Calculated properties

compound	space group	case	functional	remark	result	measured
GeSi5	P3m1	-	DFT (LDA)	-	E_f 0.00 eV atom⁻¹	-
Ta3B4	Immm	-	DFT-r2SCAN	-	a 3.135 Å; b 3.286 Å; lattice parameter c 14.00 Å; ρ 13.49 g/cc; nearest-neighbor distance averaged over all atoms 2.063 Å	a = 3.133 Å (on the paper's own axes), density 13.69 g/cm³ (D7b, X-ray density)
Al5Ti4Ta	P4/mmm	-	DFT-PBEsol	-	N(E) within ~0.2 eV of E_F 0.804 states/eV per atom; G_VRH 73.41 GPa; Young's modulus E in the Hill approximation 185.2 GPa; C11 242.3 GPa; C12 54.76 GPa; C13 96.25 GPa	-
RbNaTeCl6	P312	-1.2% uniaxial strain along [1-100]	r2SCAN+D3(BJ)	-	cell volume per atom 32.2 Å^3/atom	-
hcp Ag	P63/mmc	-	PET-OMat-S (machine-learned potential)	-	cell volume per atom 17.9 Å^3/atom	volume 17.81 Å³/atom (diffraction)
Zn2MgSeTe2	Imm2	-	PBEsol+D3(BJ)	doubtful: it includes the strain energy of another functional's geometry	E_f -0.56 eV atom⁻¹	-
InPdNb3Hf	P1	-	DFT-r2SCAN	-	isotropic aggregate V_S 2.067 km s⁻¹; elastic-constant Debye temperature T_D 262.7 K	-
LaCuOTe	P4/nmm	-	DFT-HSE06	-	calculated energy gap 2.31 eV	band gap 2.4 eV (powder, optical measurement)
sodium thiophosphate	Pmn2_1	on the lattice of Ag3PS4	MACE-MPA-0 (machine-learned potential)	-	minimum optical phonon frequency ω_min at the Γ point (imaginary modes negative) 52.45 cm⁻¹	-
Pb3SnSe4	Cmmm	-	DFT-r2SCAN	-	G_VRH 30.11 GPa; Young's modulus E in the Hill approximation 75.67 GPa; VRH Poisson's ratio 0.256; longitudinal wave velocity of the polycrystalline aggregate 3.485 km s⁻¹; isotropic aggregate V_S 1.994 km s⁻¹	-
CaPbS2	R-3m	-	DFT-PBEsol	-	effective mass of electrons 0.26 m0	-
ZnCd3S4	P-43m	-	DFT-PBEsol	-	E_f -0.66 eV atom⁻¹	-
AlCd2NaS4	I-42m	on the lattice of AgCd2AlS4	r2SCAN+rVV10+SOC	-	calculated energy gap 2.76 eV	-
Zn2HgCdS4	R3m	-3% uniaxial strain along [11-20]	DFT-r2SCAN	-	ΔE vs. the undeformed cell 4.061 meV atom⁻¹; uniaxial stress (tension positive) -1.945 GPa	-
Lu4CS3	I4/mmm	-	DFT-PBEsol	-	calculated energy gap 0.00 eV	-
Cd3Hg2S4Se	R3m	-	HISS	-	calculated smallest valence-to-conduction band gap at the same k-point 1.142 eV	-